First-principles data

When orthorhombic BaLaSi2 in Cmcm is calculated with r²SCAN+D3(BJ), the density of states within about 0.2 eV of the Fermi level is 0.665 states/eV per atom. We ran DFT (r2SCAN) on monoclinic NbWCN in Pm (remark: doubtful) and found that its resistivity at 300 K is 32.7 μΩ cm. When tetragonal Ca3BN3 in P4/mmm is calculated with DFT (PBEsol) (remark: without LO-TO splitting), the top optical phonon is 1695 cm⁻¹. When orthorhombic MgHgBeS3 in Imm2 (-3% (001) biaxial strain) is calculated with hybrid DFT (HSE06), the lowest optical phonon at the zone centre (negative if imaginary) is 36.36 cm⁻¹. We ran DFT (r2SCAN) on triclinic ordered Al0.25In0.75P0.5As0.25Sb0.25 in P1 (uniaxial strain ε = -1% along [010]) and found that its volume is 27.0 Å³ per atom. We ran DFT (LDA) on tetragonal Ba2OTe in P4/nmm (remark: doubtful: it includes the strain energy of another functional's geometry) and found that its energy of formation is -2.31 eV per atom. When InAl4P3As2 in I-4m2 is calculated with hybrid DFT (HSE06) (remark: without LO-TO splitting), the top optical phonon is 455 cm⁻¹. We ran DFT (r2SCAN) on tetragonal TaNi3 and found that its lowest optical phonon at the zone centre (negative if imaginary) is 164.6 cm⁻¹. We ran DFT (PBEsol) on cubic Ca2AuP in Fm-3m and found that its volume is 21.8 Å³ per atom. When rhombohedral CsClF6 in R-3 (-0.8% (0001) biaxial strain) is calculated with DFT (PBEsol), the static permittivity is 8.9. We ran DFT (PBEsol) on tetragonal Mg3AuZn2 in P4/mmm and found that its density of states within about 0.2 eV of the Fermi level is 0.296 states/eV per atom, its Drude plasma energy (mean over directions) is 8.114 eV, its Drude plasma energy (in the basal plane) is 8.326 eV, its Drude plasma energy (along c) is 7.674 eV, its resistivity times mean free path, ρλ (mean over directions) is 9.124 10⁻¹⁶ Ω m² and its resistivity times mean free path, ρλ (in the basal plane) is 8.726 10⁻¹⁶ Ω m². We ran TPSS on tetragonal CaAgMgSi2 in I-4m2 and found that its density of states within about 0.2 eV of the Fermi level is 0.192 states/eV per atom. When monoclinic Hf3S4Se2 in Cm is calculated with r²SCAN+rVV10, the lattice constant a is 13.60 Å, the lattice constant b is 3.671 Å, the lattice constant c is 8.746 Å, the density is 6.488 g/cm³, the mean distance to the nearest neighbour is 2.564 Å and the β of the conventional cell is 105.5 °. We ran rev-vdW-DF2 on GaInNAs in Pmn21 and found that its energy of formation is -0.15 eV per atom. We ran r²SCAN+rVV10 on TlSiTe3 in C2/m and found that its density of states within about 0.2 eV of the Fermi level is 0.290 states/eV per atom. We ran DFT (r2SCAN) on rhombohedral Sc4Ga3N7 in R3m and found that its lowest optical phonon at the zone centre (negative if imaginary) is 74.01 cm⁻¹, its mean electronic relative permittivity is 8.658 and its long-wavelength refractive index (mean over directions) is 2.942. Experiment gives Mo (Im-3m) a plasma energy of 5.78 eV (from infrared Drude fit, optical). Experiment gives Mo (Im-3m) a product of resistivity and mean free path of 7.7 10⁻¹⁶ Ω m² (film, 295 K, by Fuchs' model, Fuchs-Sondheimer fit of resistivity against thickness). When cubic Mo in Im-3m is calculated with DFT (LDA), the density of states within about 0.2 eV of the Fermi level is 0.626 states/eV per atom, the mean Fermi velocity is 8.136 10⁵ m/s, the Drude plasma energy (mean over directions) is 9.101 eV and the resistivity times mean free path, ρλ (mean over directions) is 5.626 10⁻¹⁶ Ω m². When Cr3Si-type Ta3Pt is calculated with DFT (r2SCAN) (remark: doubtful), the electron-phonon coupling constant λ is 1.282 and the electrons' mean free path at 300 K is 1.074 nm. We ran SevenNet-l3i5 (machine-learned potential) on rhombohedral Cu6TeSe6 in R-3m and found that its bulk modulus is 39 GPa. We ran SevenNet-l3i5 (machine-learned potential) on rhombohedral Mo2Si3C5 in R3m (uniaxial strain ε = -1% along [0001]) and found that its energy relative to the unstrained cell is 1.253 meV/atom and its uniaxial stress, positive in tension is -3.538 GPa. When tetragonal ordered KNa0.5Li0.5Se in P-4m2 is calculated with PET-MAD-S 1.6 (machine-learned potential), the volume is 26.8 Å³ per atom. We ran DFT (PBEsol) on monoclinic In2ZnGeN4 in Pm (in the unit cell of In2ZnSnN4) and found that its lowest optical phonon at the zone centre (negative if imaginary) is 92.53 cm⁻¹. When rhombohedral CsKTe in R-3m is calculated with r²SCAN+D4, the static permittivity is 5.8. When Al2HfN in Immm is calculated with DFT (r2SCAN), the density of states within about 0.2 eV of the Fermi level is 0.223 states/eV per atom and the mean Fermi velocity is 6.688 10⁵ m/s.